Calculated properties

## Rb2ZrBr6 (Fm-3m)
rev-vdW-DF2 results
volume: 33.7 Å³/atom

## Cr3Si-type V3Ni
PET-OMat-S (machine-learned potential) results
volume: 12.7 Å³/atom

## ordered Cs0.75Rb0.25Au (Pm-3m, cubic)
hybrid DFT (HSE06) results
volume: 50.5 Å³/atom

## CsK3H4S4 (R3m, rhombohedral)
DFT (r2SCAN) results
volume: 25.6 Å³/atom

## Ni6InSn (P-6m2, hexagonal)
MACE-MPA-0 (machine-learned potential) results
volume: 13.0 Å³/atom

## NbTa2W3 (P-3m1, trigonal)
PET-OMat-S (machine-learned potential) results
volume: 17.1 Å³/atom

## TiSiC2 (R3m, rhombohedral), biaxially strained by +2% in the (0001) plane
hybrid DFT (HSE06) results
volume: 11.9 Å³/atom

## NbNiSn (P63/mmc, hexagonal)
DFT (PBEsol) results
volume: 16.0 Å³/atom

## cubic gallium nitride
CHGNet 0.3.0 (machine-learned potential) results
volume: 11.7 Å³/atom
experimental value: GaN (P63mc): volume 11.52 Å³/atom (diffraction)

## BaSr2CaS4 (P2/m, monoclinic)
PET-MAD-S 1.6+D3(BJ) (machine-learned potential) results
volume: 27.5 Å³/atom

## Nb5Zn (Cmmm, orthorhombic)
MACE-MPA-0 (machine-learned potential) results
volume: 17.4 Å³/atom

## MgCdTe2 (I-42d)
DFT (r2SCAN) results
volume: 34.5 Å³/atom